Q: What does PET-OMAD-S (machine-learned potential) give for wurtzite aluminum antimonide (+1.5% biaxial strain parallel to (0001))?
A: The atomic volume is 29.7 A^3/atom.
Measurements on unstrained AlSb (F-43m) find a volume of 28.86 Å³/atom (diffraction).

Q: What does mBEEF give for Ba2ZnCd3Al2Si2 [C2] (remark: doubtful: it includes the strain energy of another functional's geometry)?
A: The ΔEf is -0.27 eV per atom.

Q: What does HSE06 give for Pb4CdSnTe6 [P-3m1]?
A: The computed bandgap is 0.81 eV.

Q: What does r2SCAN+D3(BJ)-ATM+SOC give for monoclinic Na4AuI2Cl [P2/m, #10]?
A: The electron effective mass is 0.38 mₑ.

Q: What does PBEsol give for InSc3Ag2 [P4/mmm]?
A: The density of states within about 0.4 eV of the Fermi energy is 0.933 states/eV per atom.

Task: estimate the HSEsol result for hcp Hf [P63/mmc] (+1% biaxial strain in the (10-10) plane).
Answer: computed bandgap 0.00 eV
In experiments on unstrained Hf (P63/mmc), the band gap is 0 eV (a metal, no gap).

Task: estimate the r2SCAN result for ZrAlN2 [I41/amd].
Answer: computed bandgap 0.00 eV

Task: estimate the optB88-vdW result for rhombohedral Bi2AsS [R-3m, #166].
Answer: atomic volume 27.3 A^3/atom

Task: estimate the PET-OMAD-S (machine-learned potential) result for tetragonal CuAsN2 [I-42d, #122].
Answer: ΔEf 0.40 eV per atom

Task: estimate the optB88-vdW result for tetragonal SrCuZn [P4/nmm, #129].
Answer: density of states within about 0.2 eV of the Fermi energy 0.579 states/eV per atom

Task: estimate the BLYP result for rhombohedral Ru2CoAl4 [R-3m, #166] (uniaxial [11-20] strain of +2%).
Answer: density of states within about 0.2 eV of the Fermi energy 0.503 states/eV per atom

Q: What does HISS give for Ta2NbN3 [Amm2]?
A: The computed bandgap is 0.00 eV.

Task: estimate the BEEF-vdW result for GaAl3Sb3As [Pmm2] (+1.5% biaxial strain in the (100) plane).
Answer: computed lowest direct bandgap 0.288 eV

Task: estimate the r2SCAN result for cubic ordered Cd0.75Hg0.25S [P-43m, #215].
Answer: computed bandgap 1.06 eV

Q: What does r2SCAN give for tetragonal SrPd2As2 [I4/mmm, #139]?
A: The computed bandgap is 0.00 eV.
In experiments on it, the band gap is 0 eV (ThCr2Si2 type, collapsed tetragonal, a metal, no gap).

Q: What does r2SCAN+D3(BJ) give for trigonal NbWSSe3 [P3m1, #156]?
A: The density of states within about 0.2 eV of the Fermi energy is 0.445 states/eV per atom.